| Crystal | Space group | Method | Result |
|---|---|---|---|
| Li5NCl2 | R-3m | DFT-r2SCAN | compression modulus 40 GPa |
| TaNbTe | P4/nmm | r²SCAN+rVV10 | enthalpy of formation -0.34 eV atom⁻¹ |
| La3SmAl2 | Fmm2 | the Hubbard-I limit (on PBEsol, with multiplets scaled to measurement) | energy of the unoccupied 4f level above the Fermi level 0.80 eV; valency of the lanthanide ion within Hubbard-I 3 |
| Tl2Mn3S4 | Ibam | r²SCAN+rVV10 | V/N 22.9 Å³/atom |